Simulation summary

Ge3Si2C [P3m1, trigonal] (+1.5% shear strain between [11-20] and [0001]) was studied in PBEsol, where its average DOS within approximately ±0.2 eV of the Fermi level equals 0.139 states/eV per atom, its strain energy equals 0.654 meV per atom and its shear stress equals 0.779 GPa.

Au4Ag4Cd [I4/mmm, tetragonal] was studied in PBEsol, where its E_form equals -0.1 eV/atom.

AgScSeS [R3m, rhombohedral] was studied in PET-OMAD-S (machine-learned potential) (remark: without LO-TO splitting), where its highest optical phonon frequency at Γ equals 276 cm^-1.

Cr4AgZnS8 [F-43m, cubic] was studied in HSE06, where its calculated energy gap equals 0.0 eV.

Within HSE06, CaNiO2 [P4/mmm, tetragonal] is found to have an electron effective mass m* of 0.98 m₀.

MnGa2BiO8 [Cmmm, orthorhombic] was studied in PET-OMat-S (machine-learned potential), where its lowest zone-center optical phonon frequency (negative if imaginary) equals -76.14 cm^-1.

Within SevenNet-l3i5 (machine-learned potential), ordered Mg0.25Hg0.75S0.5Se0.5 [R3m, rhombohedral] is found to have an E_form of -0.5 eV/atom.

Within PBEsol, ScGeIO6 [P312] (remark: doubtful: the cell's symmetry or starting geometry may have kept it from a lower structure) is found to have a mean atomic volume of 13 Å^3/atom.

Ba2Cu2AsSbF2 [P4mm, tetragonal] (+2.4% biaxial strain in the (001) plane) was studied in r²SCAN, where its calculated energy gap equals 0.0 eV.

Within PBEsol, cesium cyanide [R3m, rhombohedral] is found to have a directional harmonic mean hole mass ⟨1/mh*⟩⁻¹ of 1.992 m₀.

Within MACE-MPA-0 (machine-learned potential), Sc6RuTe2 [P-62m] (-1.5% uniaxial strain along [1-100]) is found to have a mean atomic volume of 22 Å^3/atom.

hexagonal close-packed ruthenium (+0.8% biaxial strain in the (0001) plane) was studied in GFN1-xTB (tight binding), where its mean atomic volume equals 14 Å^3/atom. As measured, unstrained Ru (P63/mmc) has a volume of 13.55 Å³/atom (diffraction).

GdHO2 [P2_1/m, monoclinic] was studied in PBEsol, where its largest on-site spin moment equals 6.792 μB.

CdSb2 [Pa-3, cubic] was studied in LDA (remark: doubtful: it includes the strain energy of another functional's geometry), where its structural energy difference relative to the I4122 form equals 116.5 meV per atom.

ZrPtSi [Pnma, orthorhombic] (+2.4% uniaxial strain along [100]) was studied in r2SCAN+SOC, where its mean atomic volume equals 16 Å^3/atom. Experimentally, unstrained ZrPtSi (Pnma) has a volume of 16.17 Å³/atom (295 K, diffraction).

CaRhCoP2 [I-4m2] (-0.75% biaxial strain in the (100) plane) was studied in r²SCAN, where its net spin moment equals 0.2 μB per atom.

Ca8BiPTe4Br2 [C222, orthorhombic] was studied in HSE06, where its calculated Eg (direct) equals 1.406 eV and its directional harmonic mean hole mass ⟨1/mh*⟩⁻¹ equals 0.394 m₀.

Within LDA, rhombohedral perovskite LaNiO3 (remark: doubtful: the average over energy may be far from the value at the Fermi level itself, and can even change the other way) is found to have an average DOS within approximately ±0.2 eV of the Fermi level of 0.421 states/eV per atom.

3R-WS2 [R3m] (+1.5% uniaxial strain along [1-100]) was studied in r2SCAN+D3(BJ), where its mean atomic volume equals 18 Å^3/atom. Experiment gives unstrained WS2 (R3m) a volume of 17.74 Å³/atom (diffraction).

Within MACE-MPA-0 (machine-learned potential), V3WNi3Si5 [R3m, rhombohedral] is found to have a bulk modulus of 148 GPa.

Within HSE06+D3, Bi2Sb4SeTe8 [Cm] (+2.4% biaxial strain in the (001) plane) is found to have a calculated Eg (direct) of 0.480 eV, a strain energy of 8.253 meV per atom and an average in-plane stress (tensile positive) of 1.663 GPa.

Within PET-OMat-S (machine-learned potential), ordered Hf0.25Zr0.75P [P3m1, trigonal] is found to have a mean atomic volume of 19 Å^3/atom.

Ru3CuAl2 [P3m1, trigonal] was studied in mBEEF, where its average DOS within approximately ±0.2 eV of the Fermi level equals 0.839 states/eV per atom.

Within PBEsol, RuCo3NiAg3 [P1] (P1 order with 53% unlike pairs) is found to have a net spin moment of 0.8 μB per atom.

Within PBEsol, PbGeSeO6 [P312, trigonal] (on the lattice of PbGeTeO6) is found to have a bulk modulus of 84 GPa.

Within SevenNet-0+D3(BJ) (machine-learned potential), ε-bismuth oxide (-1% uniaxial strain along [100]) is found to have a strain energy of 0.161 meV per atom and a uniaxial stress (tension positive) of -0.305 GPa.

In2SnTe [Pmn2_1, orthorhombic] was studied in PBEsol, where its mean atomic volume equals 36 Å^3/atom.

Within MS0, MnIrCoGe [F-43m, cubic] is found to have an average DOS within approximately ±0.2 eV of the Fermi level of 0.261 states/eV per atom, an avg. Fermi velocity vF of 5.696 10⁵ m/s, a spin polarisation of the electronic states near the Fermi level of 98.14 % and a largest on-site spin moment of 3.400 μB.

Within PBEsol, ordered AgIn0.5Ga0.5O2 [P-3m1, trigonal] is found to have an electron effective mass m* of 0.30 m₀.

Within LDA, MnNi2Al4 [R-3m, rhombohedral] (remark: doubtful: it includes the strain energy of another functional's geometry) is found to have an E_form of -0.5 eV/atom.

Au7Ag2In2 [C2/m] was studied in PBEsol, where its average DOS within approximately ±0.4 eV of the Fermi level equals 0.286 states/eV per atom.

CoInCu4 [Pm] was studied in r²SCAN (remark: doubtful: it includes the strain energy of another functional's geometry), where its E_form equals 0.2 eV/atom.